Simulation summary

Task: estimate the HSE06@PBE result for ordered SnHf₀.₅Zr₀.₅O₃ (space group P4/mmm).
Answer: calculated smallest direct gap 2.744 eV

Q: What does rev-vdW-DF2 give for GeBi₂Sb₂Te₇ (space group P3̄m1) (+2% biaxial strain in the (0001) plane)?
A: The strain along the (0001) plane normal is -2.178 %.

Task: estimate the PET-OMat-S (machine-learned potential) result for alpha-quartz SiO₂ (space group P3₂21) (-1% biaxial strain in the (0001) plane).
Answer: strain energy 0.790 meV/atom and average in-plane normal stress (+ tensile, − compressive) -0.982 GPa

Task: estimate the PBE result for Ta₃C₂ (space group P6₃/mmc) (remark: without LO-TO splitting).
Answer: highest-frequency Γ mode without LO–TO splitting 631 1/cm

Q: What does PW91 give for a two-dimensional (2D) nanosheet of Re₃S₅Se (remark: doubtful: it includes the strain energy of another functional's geometry)?
A: The formation energy per atom is -0.3 eV atom⁻¹.

Q: What does PBE+U give for CrAgRb₂F₆ (space group Fm3̄m)?
A: The lattice parameter along the a axis is 8.797 angstrom.

Task: estimate the PBE result for ordered Ta₀.₅Nb₀.₅C (space group P6̄m2) (+2% uniaxial strain along [11-20]).
Answer: electronic DOS in a window of about ±0.2 eV centered on the Fermi energy 0.443 states/eV per atom, average Fermi velocity 5.957 10⁵ m/s and uniaxial stress (tension positive) 1.229 GPa

Q: What does HSE06 give for ordered Sn₀.₅Si₀.₅O₂ (space group Cmmm) (+1% biaxial strain in the (010) plane)?
A: The calculated bandgap is 3.4 eV.

Q: What does PBEsol give for Al₂AgCo (space group P4/mmm) (spins alternating (110) planes)?
A: The electronic DOS in a window of about ±0.4 eV centered on the Fermi energy is 0.475 states/eV per atom, the maximum atom-resolved spin moment is 0.000 Bohr magnetons and the total energy with respect to the ferromagnetically initialised solution is 21.29 meV per Co atom.

Task: estimate the SevenNet-0 (machine-learned potential) result for BaPbNb2O6 (space group P4/mmm).
Answer: bulk modulus B0 162 GPa

Q: What does PET-OMat-S (machine-learned potential) give for Nb₃Al₄C₆ (space group R3̄m)?
A: The formation energy per atom is -0.3 eV atom⁻¹.

Q: What does PBEsol give for Al3GaN4 (space group Pm-3m)?
A: The D_calc is 4.999 g/cm³, the average nearest-neighbor distance ⟨dNN⟩ is 2.047 angstrom, the lattice parameter along the a axis is 4.095 angstrom and the average distance from the Al site to its 6 nearest neighbors is 2.047 angstrom.

Q: What does PBEsol give for RuNi3Si4 (space group Pm)?
A: The formation energy per atom is -0.6 eV atom⁻¹.

Task: estimate the B3LYP result for Al₃PAs₂ (space group Imm2) (at 3 GPa).
Answer: calculated smallest direct gap 3.039 eV

Q: What does PET-OMat-S (machine-learned potential) give for NiMnP (space group P6̄2m) (+1.6% biaxial strain in the (0001) plane)?
A: The strain energy is 4.178 meV/atom and the average in-plane normal stress (+ tensile, − compressive) is 3.685 GPa.

Task: estimate the PET-OMat-S (machine-learned potential) result for Fe₆ScGe₆ (space group P6/mmm) (+0.75% shear strain between [1-100] and [11-20]).
Answer: strain energy 0.153 meV/atom and shear component of the stress tensor 0.499 GPa

In the lab, unstrained PbCsI3 (Pnma) shows a volume of 44.39 Å³/atom (293 K, diffraction).
Task: estimate the PBEsol result for PbCsI₃ (space group I4/mcm) (+2.4% uniaxial strain along [100]).
Answer: volume per atom 47 Å3/atom

Task: estimate the HSE06 result for CdPbTe₂ (space group P3m1).
Answer: calculated bandgap 1.0 eV

Q: What does PBEsol give for W2MoSi6 (space group C222) (-1.5% uniaxial strain along [001])?
A: The lowest zone-center optical phonon frequency (negative if imaginary) is 158.0 1/cm.

Task: estimate the PBE+D3(BJ) result for a sheet of SnSe2.
Answer: calculated bandgap 0.8 eV

Task: estimate the LDA result for CrHf₂N₃ (space group C2/m) (Immm order).
Answer: total magnetic moment per atom 0.4 μ_B/atom

Experimentally, Ni3B (Pnma) at ambient pressure has a volume of 9.48 Å³/atom (293 K, diffraction).
Task: estimate the PET-OMat-S (machine-learned potential) result for Ni₃B (space group Pnma) (at 3 GPa).
Answer: volume per atom 9 Å3/atom

Task: estimate the PBE+D3(BJ) result for AgSbOTe (space group P3m1) (remark: doubtful: it includes the strain energy of another functional's geometry).
Answer: formation energy per atom -0.1 eV atom⁻¹

Task: estimate the PBEsol+D3(BJ) result for ordered AlSe₀.₆₂₅S₀.₃₇₅ (space group P3m1) (on the lattice of Ga8Se5S3).
Answer: calculated smallest direct gap 1.673 eV

Task: estimate the MACE-MPA-0 (machine-learned potential) result for TaBiCd₂O₆ (space group R3̄) (-3% biaxial strain in the (0001) plane, other dimensions held).
Answer: strain energy 31.79 meV/atom and average in-plane normal stress (+ tensile, − compressive) -12.92 GPa

Q: What does PBEsol give for ordered In₀.₂Al₀.₈As₀.₆Sb₀.₄ (space group R3m)?
A: The formation energy per atom is -0.2 eV atom⁻¹.

Q: What does PBEsol give for FeRuBi₂O₆ (space group R3) (-1.5% biaxial strain in the (0001) plane) (remark: doubtful)?
A: The spin polarisation near the Fermi level is 25.86 %.

Q: What does SevenNet-0 (machine-learned potential) give for FeLaSi (space group P4/nmm) (-3% uniaxial strain along [001]) (remark: without LO-TO splitting)?
A: The highest-frequency Γ mode without LO–TO splitting is 383 1/cm.

Q: What does AM05 give for ScP₂S₄I (space group P4/mmm) (at 4.5 GPa)?
A: The volume per atom is 23 Å3/atom.

Task: estimate the revPBE result for Ni2GeSi (space group Pmn21).
Answer: calculated bandgap 0.0 eV

Q: What does PBE0@PBE give for Bi2OTeCl2 (space group P-4m2)?
A: The calculated smallest direct gap is 2.408 eV.

Task: estimate the GFN1-xTB (tight binding) result for GeSi5 (space group Cm).
Answer: calculated smallest direct gap 0.435 eV